When Ti3Al (P63/mmc) is measured, a = 5.729, c = 4.574 Å (D019) and the density is 4.2 g/cm³. When D019 trititanium aluminide is calculated with r²SCAN, the cell length a is 5.747 Å, the unit-cell edge length c is 4.630 Å, the crystallographic density Dx is 4.277 g/cm³, the average distance from each atom to its closest neighbor is 2.809 Å, the d_min(Ti–first shell) is 2.804 Å and the maximum first-shell bond length around titanium is 2.943 Å. We ran PBEsol on YSc2In2N5 (space group #166) and found that its cell length a is 3.297 Å, its unit-cell edge length c is 39.34 Å, its crystallographic density Dx is 6.436 g/cm³ and its average distance from each atom to its closest neighbor is 2.299 Å. When ordered Ga0.5Al0.5N (space group #26) is calculated with PBEsol, the cell length a is 3.148 Å, the unit cell dimension b is 5.441 Å, the unit-cell edge length c is 5.097 Å, the crystallographic density Dx is 4.745 g/cm³ and the average distance from each atom to its closest neighbor is 1.905 Å. We ran PBE on ordered MnSe0.25Te0.75 (space group #187) and found that its cell length a is 4.011 Å, its unit-cell edge length c is 12.84 Å, its crystallographic density Dx is 6.327 g/cm³ and its average distance from each atom to its closest neighbor is 2.802 Å. We ran PBEsol on ordered PbS0.2Te0.8 (space group #139) (at 3 GPa) and found that its cell length a is 4.410 Å, its unit-cell edge length c is 31.07 Å, its crystallographic density Dx is 8.675 g/cm³, its average distance from each atom to its closest neighbor is 3.049 Å, its d_min(S–first shell) is 2.878 Å and its maximum first-shell bond length around sulfur is 3.118 Å. We ran PBE on Ga2AlInSb4 (space group #25) (+1.5% uniaxial strain along [010]) and found that its cell length a is 4.470 Å, its unit cell dimension b is 18.35 Å, its unit-cell edge length c is 6.236 Å, its crystallographic density Dx is 4.989 g/cm³, its average distance from each atom to its closest neighbor is 2.728 Å and its d_min(Ga–first shell) is 2.698 Å. When CoV2RuO6 (space group R3) is calculated with r²SCAN (remark: doubtful), the cell length a is 4.930 Å, the unit-cell edge length c is 14.17 Å, the crystallographic density Dx is 5.979 g/cm³, the average distance from each atom to its closest neighbor is 1.934 Å, the d_min(Co–first shell) is 1.964 Å and the maximum first-shell bond length around cobalt is 2.132 Å. As measured, SiO2 (P6222) has a = 4.999, c = 5.459 Å (β-quartz) and a density of 2.53 g/cm³ (β-quartz, high-temperature form). We ran PBE on high quartz (silicon dioxide) and found that its cell length a is 5.107 Å, its unit-cell edge length c is 5.588 Å, its crystallographic density Dx is 2.371 g/cm³ and its average distance from each atom to its closest neighbor is 1.623 Å. We ran PBE on Sc4InB2N7 (space group #8) (-0.5% biaxial strain in the (001) plane) and found that its cell length a is 13.39 Å, its unit cell dimension b is 3.002 Å, its unit-cell edge length c is 8.411 Å, its crystallographic density Dx is 4.174 g/cm³, its average distance from each atom to its closest neighbor is 1.867 Å and its d_min(B–first shell) is 1.380 Å. We ran PBE on TaNbC2 (space group R-3m) and found that its cell length a is 3.167 Å, its unit-cell edge length c is 15.54 Å, its crystallographic density Dx is 10.99 g/cm³, its average distance from each atom to its closest neighbor is 2.235 Å, its d_min(Ta–first shell) is 2.229 Å and its maximum first-shell bond length around tantalum is 2.229 Å. When Sc2InGaO6 (space group #146) is calculated with PBEsol, the cell length a is 5.289 Å, the unit-cell edge length c is 14.15 Å, the crystallographic density Dx is 5.383 g/cm³, the average distance from each atom to its closest neighbor is 2.021 Å, the d_min(O–first shell) is 1.964 Å and the maximum first-shell bond length around oxygen is 2.288 Å. When Li2TiO3 (C2/c) is measured, a = 5.049, b = 8.807, c = 9.715 Å (powder X-ray diffraction, on the paper's own axes). When unstrained Li2TiO3 (C2/c) is measured, the density is 3.43 g/cm³. When monoclinic lithium metatitanate (-1% biaxial strain in the (100) plane) is calculated with PBE, the cell length a is 5.113 Å, the unit cell dimension b is 8.747 Å, the unit-cell edge length c is 9.700 Å, the crystallographic density Dx is 3.408 g/cm³, the average distance from each atom to its closest neighbor is 2.001 Å and the d_min(O–first shell) is 1.960 Å. Experimentally, unstrained PbTiO3 (P4mm) has a density of 7.72 g/cm³ (ceramic). Experimentally, unstrained PbTiO3 (tetragonal perovskite, P4mm) has a = 3.902, c = 4.156 Å (single crystal, 298 K, neutron diffraction). When tetragonal perovskite lead titanium oxide (-1.5% uniaxial strain along [001]) is calculated with PBE, the cell length a is 3.853 Å, the unit-cell edge length c is 4.689 Å, the crystallographic density Dx is 7.230 g/cm³, the average distance from each atom to its closest neighbor is 1.994 Å, the d_min(Ti–first shell) is 1.748 Å and the maximum first-shell bond length around titanium is 1.748 Å. Experimentally, Te (P3121) has a = 4.457, c = 5.927 Å (A8 (Se type), hexagonal, 298 K) and a density of 6.25 g/cm³ (metallic, 293 K). When trigonal tellurium (space group #152) is calculated with LDA, the cell length a is 4.280 Å, the unit-cell edge length c is 5.943 Å, the crystallographic density Dx is 6.743 g/cm³ and the average distance from each atom to its closest neighbor is 2.911 Å. We ran LDA on NaZn2Al2 (space group #139) and found that its cell length a is 3.903 Å, its unit-cell edge length c is 11.91 Å, its crystallographic density Dx is 3.803 g/cm³, its average distance from each atom to its closest neighbor is 2.669 Å, its d_min(Na–first shell) is 3.050 Å and its maximum first-shell bond length around sodium is 3.050 Å. As measured, CuGaO2 (R-3m) has a density of 6.034 g/cm³ (X-ray). When copper(I) gallium oxide (space group #99) is calculated with rev-vdW-DF2, the cell length a is 3.943 Å, the unit-cell edge length c is 3.251 Å, the crystallographic density Dx is 5.430 g/cm³ and the average distance from each atom to its closest neighbor is 1.996 Å. We ran LDA on SnGe4S2Se3 (space group #160) (+2% biaxial strain in the (10-10) plane) and found that its cell length a is 3.861 Å, its unit-cell edge length c is 49.68 Å, its crystallographic density Dx is 5.427 g/cm³, its average distance from each atom to its closest neighbor is 2.615 Å, its d_min(Sn–first shell) is 2.683 Å and its maximum first-shell bond length around tin is 2.719 Å. Measurements on unstrained Ti3Si0.5Al0.5C2 (alloy, P63/mmc) find a density of 4.35 g/cm³ (polycrystal, 298 K). When Ti6AlSiC4 (space group #187) (+3% biaxial strain in the (0001) plane) is calculated with r²SCAN, the cell length a is 3.161 Å, the unit-cell edge length c is 17.87 Å, the crystallographic density Dx is 4.193 g/cm³, the average distance from each atom to its closest neighbor is 2.245 Å, the d_min(Si–first shell) is 2.712 Å and the maximum first-shell bond length around silicon is 2.712 Å. Experiment gives Ta2VC2 (R-3m) a = 3.045, c = 21.81 Å (powder). We ran PBEsol on Ta2VC2 (space group #166) and found that its cell length a is 3.066 Å, its unit-cell edge length c is 21.50 Å, its crystallographic density Dx is 12.43 g/cm³ and its average distance from each atom to its closest neighbor is 2.128 Å. We ran PBE on Pb2ZrTiO6 (space group P4mm) (-2% uniaxial strain along [110]) and found that its cell length a is 3.945 Å, its unit-cell edge length c is 9.334 Å, its crystallographic density Dx is 7.424 g/cm³, its average distance from each atom to its closest neighbor is 2.058 Å, its d_min(Ti–first shell) is 1.751 Å and its maximum first-shell bond length around titanium is 1.751 Å. When ordered FeGe0.25Si0.75 (space group #146) (+3% biaxial strain in the (0001) plane) is calculated with PBE, the cell length a is 6.559 Å, the unit-cell edge length c is 7.728 Å, the crystallographic density Dx is 6.580 g/cm³, the average distance from each atom to its closest neighbor is 2.324 Å, the d_min(Si–first shell) is 2.328 Å and the maximum first-shell bond length around silicon is 2.868 Å. When W3NbS7Se (space group #156) (-1% biaxial strain in the (0001) plane) is calculated with r2SCAN+D3(BJ), the cell length a is 3.191 Å, the unit-cell edge length c is 24.87 Å, the crystallographic density Dx is 7.176 g/cm³, the average distance from each atom to its closest neighbor is 2.424 Å, the d_min(S–first shell) is 2.400 Å and the maximum first-shell bond length around sulfur is 2.440 Å. As measured, unstrained BaPtSi3 (I4mm) has a = 4.409 Å (X-ray powder diffraction). We ran PBEsol on BaPtSi3 (space group #107) (-1.5% uniaxial strain along [001]) and found that its cell length a is 4.403 Å, its unit-cell edge length c is 9.827 Å, its crystallographic density Dx is 7.262 g/cm³, its average distance from each atom to its closest neighbor is 2.616 Å, its d_min(Si–first shell) is 2.446 Å and its maximum first-shell bond length around silicon is 2.589 Å. When WMn3Co4P4 (space group #6) (+0.75% biaxial strain in the (100) plane) is calculated with PBE, the cell length a is 5.847 Å, the unit cell dimension b is 3.531 Å, the unit-cell edge length c is 6.778 Å, the crystallographic density Dx is 8.403 g/cm³, the average distance from each atom to its closest neighbor is 2.283 Å and the d_min(Co–first shell) is 2.186 Å. When BaSrAsCl (space group #123) is calculated with PBEsol, the cell length a is 4.462 Å, the unit-cell edge length c is 6.340 Å, the crystallographic density Dx is 4.410 g/cm³ and the average distance from each atom to its closest neighbor is 3.155 Å. We ran PBE on YNi4Ga8 (space group I4/mmm) and found that its cell length a is 8.598 Å and its unit-cell edge length c is 5.160 Å. We ran PBEsol on InGa2AlO6 (space group #146) (-3% uniaxial strain along [0001]) and found that its cell length a is 5.101 Å, its unit-cell edge length c is 13.16 Å, its crystallographic density Dx is 6.334 g/cm³, its average distance from each atom to its closest neighbor is 1.927 Å, its d_min(Ga–first shell) is 1.939 Å and its maximum first-shell bond length around gallium is 2.075 Å. When Cd3S2Se (space group C2/m) (-2.4% biaxial strain in the (001) plane) is calculated with PBEsol, the cell length a is 16.48 Å, the unit cell dimension b is 3.786 Å, the unit-cell edge length c is 7.939 Å, the crystallographic density Dx is 6.593 g/cm³, the average distance from each atom to its closest neighbor is 2.637 Å and the d_min(Se–first shell) is 2.635 Å. We ran PBE+U on BaYNiO4 (space group #62) and found that its cell length a is 6.667 Å, its unit cell dimension b is 5.686 Å and its unit-cell edge length c is 9.941 Å. We ran PBE on MnFe4Co2 (space group Fmm2) (+1.6% biaxial strain in the (001) plane) and found that its cell length a is 2.862 Å, its unit cell dimension b is 4.090 Å, its unit-cell edge length c is 27.80 Å, its crystallographic density Dx is 8.087 g/cm³, its average distance from each atom to its closest neighbor is 2.443 Å and its d_min(Fe–first shell) is 2.432 Å. We ran PBE+D3(BJ) on TaMo2ReS8 (space group Pmm2) (+2% biaxial strain in the (010) plane) and found that its cell length a is 3.227 Å, its unit cell dimension b is 12.02 Å, its unit-cell edge length c is 5.588 Å, its crystallographic density Dx is 6.246 g/cm³, its average distance from each atom to its closest neighbor is 2.413 Å and its d_min(S–first shell) is 2.401 Å. We ran PBE on Fe2CoNiB4 (space group #6) and found that its cell length a is 3.973 Å, its unit cell dimension b is 2.984 Å, its unit-cell edge length c is 5.321 Å, its crystallographic density Dx is 7.176 g/cm³, its average distance from each atom to its closest neighbor is 1.960 Å and its interaxial angle β in the conventional cell is 90.93 deg.